Simulation summary

Ni2ScGe2Si [No. 139] by r2SCAN meta-GGA => net moment 0.00 μB per atom
SrCN2 [No. 140] by r2SCAN+rVV10 => volume 13.7 Å³ per atom [measured: SrCN2 (R-3m): volume = 17.12 Å³/atom (293 K, diffraction)]
YTaON2 [Ama2], (110) surface by r2SCAN meta-GGA => surface energy 1.29 J/m²
RhAg3Cl6 [No. 163] by r2SCAN meta-GGA => calculated band gap 1.80 eV
PbBaTeO6 [No. 149] by HSE06 hybrid DFT => calculated least direct gap 3.45 eV
ZnTe grown in a hydrogen ambient (10^−1 bar, 1000 °C, anion share 0.3) with As at a doping level of 10^16 cm⁻³ and given a post-growth anneal at 500 °C by VASP (PBEsol) (remark: in holes, at the solubility limit) => log10 of the doping limit per cm³ 20.43
RhTi [No. 123] by r2SCAN+rVV10 => density 8.58 g/cm³, energy above competing phases 21 meV/atom, cohesive energy 6.15 eV/atom, states at Fermi level 1.21 per eV per atom [measured: RhTi (phase not stated): density = 8.31 g/cm³]
GaSe, doped with 10^18.2 cm⁻³ Cd, grown at 900 °C with anion share 1 by VASP (PBEsol) => log10 of the holes per cm³ 17.98, acceptor level 0.0635 eV, supersaturation -0.0584 eV
Sb in Ag at 400 °C and −1.5 GPa by PBEsol barriers and modes in the five-frequency model (remark: positive pressure is hydrostatic tension) => log10 of the solute's D in cm²/s -14.58
AlWB MAB phase by r2SCAN meta-GGA => volume 11.5 Å³ per atom
Pt5SnP [P4/mmm], (001) surface, another cut by r2SCAN meta-GGA => surface energy 1.31 J/m²
Ir/Re/Ru(0001), 80 °C, 100 Pa by RPBE => lowest exchange energy with the second layer 0.34 eV, barrier of O + H 0.90 eV
InLu3Te5 [No. 11] by r2SCAN+rVV10 => net moment 0.00 μB per atom
−2% strained Cu3Rh/Co/Rh(111) surface by RPBE with the computational hydrogen electrode => overpotential of hydrogen evolution 0.14 V
vacancy-ordered double perovskite TiK2Cl6 by an optimally tuned hybrid (PBE-based) => calculated excess of the least direct gap over the band gap, by the optimally tuned hybrid 0.01 eV, tuned share of exact exchange at short range 41.2 %, spread of the Wannier function that it's tuned on 1.43 Å²
fluorite-type LaH2 [No. 225] by DFT (PBE) => net moment 0.00 μB per atom
AlOs [No. 221] by DFT (PBE) => net moment 0.00 μB per atom
LaNi2Be2 [I4/mmm], (103) surface, no spin by r2SCAN meta-GGA => surface energy 0.96 J/m²
3R-InCuO2 by r2SCAN meta-GGA => energy of formation -1.33 eV per atom
Rh(111) surface by our DFT code (PBE) => d-band centre -1.98 eV, lowest exchange energy with the second layer 0.00 eV, height of OH above the scaling line -0.01 eV, overpotential of oxygen reduction 1.32 V
2H-SiC [No. 186] by G0W0 from r2SCAN => calculated band gap by G0W0 3.51 eV [measured: band gap = 3.2 eV (2H)]
GaNa3F6 [No. 146] by TASK => calculated excess of the least direct gap over the band gap in TASK 0.03 eV
SiC with 3×10¹³ cm⁻³ N at +0.15% strain by effective-mass theory with HSE06 parameters and dopant level (remark: the next with an even envelope) => splitting to the next level 23.1 meV
Al5CuMo2 [No. 134] by r2SCAN meta-GGA => density 5.63 g/cm³, energy above competing phases 33 meV/atom, cohesive energy 4.46 eV/atom, states at Fermi level 0.05 per eV per atom